Calculated properties

Task: estimate the HSE result for Mg7S2Se3Te2 in R3m.
Answer: computed band gap 2.25 eV

Task: estimate the GGA-PBEsol result for tetragonal InSc2YN4 in P-42m.
Answer: longitudinal speed of sound in a polycrystal 6.282 km/s, transverse speed of sound in a polycrystal 2.845 km/s and elastic Debye temperature 384.3 K

Task: estimate the LDA result for AlB3N4 in P-4m2.
Answer: computed band gap 3.24 eV

Q: What does PET-OMAD-S (machine-learned potential) give for trigonal Zn2Cd2SSe3 in P3m1?
A: The elastic constant C44 is 16.70 GPa, the Poisson's ratio (Hill average) is 0.344, the longitudinal speed of sound in a polycrystal is 3.979 km/s, the transverse speed of sound in a polycrystal is 1.938 km/s and the elastic Debye temperature is 223.7 K.

Task: estimate the GGA-PBEsol result for orthorhombic LiNaTe in Pnma.
Answer: volume 23.9 Å³/atom
Experiment gives LiNaTe (Pnma) a volume of 25.07 Å³/atom (diffraction).

Q: What does r²SCAN give for AgInTe2O8 in C2/m (+3% biaxial strain in the (001) plane) (remark: doubtful: it relaxed to a cell whose proportions differ from the given one's by over 8%)?
A: The energy relative to the unstrained cell is 6.179 meV/atom and the mean in-plane stress, positive in tension is 2.104 GPa.

Q: What does r2SCAN+D4 give for Ag2ZnSiTe4 in I-4?
A: The mean electron mass is 0.11 m_e.

Task: estimate the SevenNet-l3i5 (machine-learned potential) result for tetragonal V3NbLu4Si4 in I-42m (remark: without LO-TO splitting).
Answer: top optical phonon 344 cm-1